Task: estimate the hybrid DFT (HSE06) result for monoclinic KCoC4O4 (C2/c, No. 15).
Answer: computed least direct gap 5.00 eV and computed band gap with spin-orbit coupling 4.99 eV

Q: What does hybrid DFT (HSE06) give for tetragonal MgCd2ZnTe4 (I-4, No. 82)?
A: The computed least direct gap is 2.14 eV, the computed band gap with spin-orbit coupling is 1.84 eV and the computed least direct gap with spin-orbit coupling is 1.84 eV.

Q: What does r2SCAN+rVV10 give for tetragonal RbMnPS4 (I4/mcm, No. 140)?
A: The computed least direct gap is 1.30 eV.

Q: What does hybrid DFT (HSE06) give for monoclinic Tl2TaBr2Cl4 (C2/m, No. 12)?
A: The computed least direct gap is 1.41 eV.

Q: What does hybrid DFT (HSE06) give for hexagonal barium manganite (P63cm, No. 185)?
A: The computed least direct gap is 4.01 eV.

Q: What does hybrid DFT (HSE06) give for Tl2Sc2SnS6 (C2/m)?
A: The computed least direct gap is 1.75 eV, the computed band gap with spin-orbit coupling is 1.19 eV and the computed least direct gap with spin-orbit coupling is 1.72 eV.

Q: What does hybrid DFT (HSE06) give for PbTiO3 (C2/c)?
A: The computed least direct gap is 3.96 eV, the computed band gap with spin-orbit coupling is 3.75 eV and the computed least direct gap with spin-orbit coupling is 3.84 eV.

Q: What does hybrid DFT (HSE06) give for monoclinic C8H16N2O4 (P21/c, No. 14)?
A: The computed least direct gap is 6.37 eV and the computed band gap with spin-orbit coupling is 6.36 eV.

Task: estimate the hybrid DFT (HSE06) result for orthorhombic Ba2NiF6 (Cmce, No. 64).
Answer: computed least direct gap 4.81 eV

Task: estimate the r2SCAN+rVV10 result for monoclinic HfI2Br2 (P2/c, No. 13).
Answer: computed least direct gap 2.71 eV and computed band gap with spin-orbit coupling 2.41 eV

As measured, Si (Cmcm) has a smallest direct gap of 1.51 eV (single crystal, optical absorption) and a band gap of 1.29 eV (powder, optical absorption edge).
Task: estimate the hybrid DFT (HSE06) result for open-framework silicon (Si24).
Answer: computed least direct gap 1.63 eV and computed band gap with spin-orbit coupling 1.51 eV

Q: What does hybrid DFT (HSE06) give for cryolite-type Na3ScCl6?
A: The computed least direct gap is 5.66 eV and the computed band gap with spin-orbit coupling is 5.61 eV.

Q: What does hybrid DFT (HSE06) give for Sr6Si2NCl (Fm-3m)?
A: The computed least direct gap is 0.47 eV, the computed band gap with spin-orbit coupling is 0.46 eV and the computed least direct gap with spin-orbit coupling is 0.46 eV.

Q: What does hybrid DFT (HSE06) give for monoclinic Tl2CuHgI6 (C2/m, No. 12)?
A: The computed least direct gap is 1.23 eV and the computed band gap with spin-orbit coupling is 1.07 eV.

Q: What does hybrid DFT (HSE06) give for monoclinic K2CuHCl6 (P21/c, No. 14)?
A: The computed least direct gap is 2.00 eV and the computed band gap with spin-orbit coupling is 1.96 eV.

Task: estimate the hybrid DFT (HSE06) result for breyite (calcium metasilicate) (P-1, No. 2).
Answer: computed least direct gap 6.59 eV and computed band gap with spin-orbit coupling 6.59 eV